Benchmark for C4H2O3 (P212121)

Volume: calculated: r2SCAN+rVV10 10.82 Å³/atom | measured: 11.48 Å³/atom (130 K, diffraction)